First-principles data

compound, space group, system, functional, remark, result, experimental value
VCoNiSi3 (vanadium cobalt nickel silicide), R3m, "manganese replacing vanadium (Mn(V)), site fraction 1/4", GGA-PBEsol, -, lattice parameter along the a axis 3.774 Å; c-axis length 18.82 Å; average distance from the impurity site to the 4 nearest atoms 2.364 Å; relative change in volume per atom 0.052 %, -
NaC (sodium carbide), I4_1/acd, "(110) facet, film thickness 11.9 Å", LDA, -, ionization potential 5.1 eV, -
MgHfO3 (magnesium hafnium oxide), I4/mcm, -, SevenNet-0 (machine-learned potential), -, highest zone-center phonon frequency of the computed cell 901.6 cm⁻¹, -
Sc3AlN4 (scandium aluminum nitride), C2/m, "(010) facet, film thickness 6.2 Å", PET-MAD-S 1.6 (machine-learned potential), -, surface energy σ 2.7 J/m2, -
intermetallic TiWGa6, C2/m, "(010) facet, film thickness 5.7 Å", PET-MAD-S 1.6 (machine-learned potential), -, surface energy σ 1.5 J/m2, -
hexagonal-diamond Ge, -, "(0001) facet, slab thickness 10.1 Å, H-passivated", rSCAN, -, conduction band minimum below the vacuum level 4.2 eV, -
MoWGeSi3, P4mm, -, PW91, -, mean density of states in a window of roughly ±0.2 eV centred on E_F 0.104 states/eV per atom, -
WS2 (tungsten sulfide), -, atomically thin sheet, GGA-PBEsol, -, ionization potential 5.7 eV, -
Ni3S4 (nickel sulfide), I4_1/amd, "neutral nickel vacancy (V(Ni)) (4-fold site), supercell size: 28 atoms, chemical potential limit: Ni-rich", r²SCAN, -, ΔE_f 1.5 eV, -
Cd4Se3S, P-43m, -, GGA-PBE, -, cell volume per atom 29 Å³ per atom, -
K3Au3Sb2 (potassium gold antimonide), R-3m, "barium replacing potassium (Ba(K)) (14-fold site), site fraction 1/12", MACE-MPA-0 (machine-learned potential), -, substitution energy -0.8 eV, -
Si2GeC, P-4m2, -, revPBE, doubtful: it includes the strain energy of another functional's geometry, energy relative to the composition-weighted average of SiC and SiGe in their F-43m forms 434.0 meV/atom, -
GeSb2Se2Te2, R3m, -, SCAN, -, directionally averaged hole effective mass (harmonic mean) 0.928 m_0, -
GaIn4As4Sb, Cm, "neutral gallium-on-indium antisite (Ga(In)) (site 1 of 4), pure-element reservoirs, 30-atom supercell", MACE-MPA-0 (machine-learned potential), -, ΔE_f -0.1 eV, -
Ti2GaAs3 (titanium gallium arsenide), P-6m2, -, GGA-PBEsol, -, mean density of states in a window of roughly ±0.4 eV centred on E_F 0.602 states/eV per atom, -
Ga4TeSe2S, P2/m, "sheet, 2 layers", HSE06@PBE, -, ionization potential 5.6 eV, -
MgZn5O6, R3, "neutral Zn vacancy (site 3 of 3), 24-atom cell", GGA-PBEsol, -, average outward displacement of the defect's nearest neighbors 0.287 Å; maximum atomic displacement in the host lattice 0.498 Å, -
AlB2-type TiB2, P6/mmm, "neutral H interstitial, 24-atom cell, Ti-rich", PET-OMAD-S (machine-learned potential), -, ΔE_f 1.1 eV, -
WP (tungsten phosphide), I4_1md, "(100) facet, film thickness 9.6 Å", GGA-PBEsol, -, mean nearest-neighbor separation 2.400 Å; distance between the top and bottom atomic planes of the slab 8.385 Å; shortest nearest-neighbor distance 2.254 Å, -
MoW2S5Se, Cm, "atomically thin sheet, 1L", rev-vdW-DF2, doubtful: it includes the strain energy of another functional's geometry, E_f -0.9 eV/atom, -
CdMnTe2 (cadmium manganese telluride), R3m, -, GGA-PBE, not the ground state, largest atomic spin magnetic moment 4.303 μ_B, -
Na2Zn2O3, P43212, "N substituting for O (4-fold site), 1 in 12", PBEsol+D3(BJ), "doubtful: differences from other cells or methods may come from unequal k-meshes, smearings or other settings", largest atomic spin magnetic moment 0.779 μ_B, -
LuTaO4 (lutetium tantalum oxide), Cmmm, -, MACE-MPA-0 (machine-learned potential), -, cell volume per atom 13 Å³ per atom, LuTaO4 (P2/c): volume 11.92 Å³/atom (diffraction)
Gd3InN (gadolinium indium nitride), Pm-3m, -, PW91, -, largest atomic spin magnetic moment 7.274 μ_B, -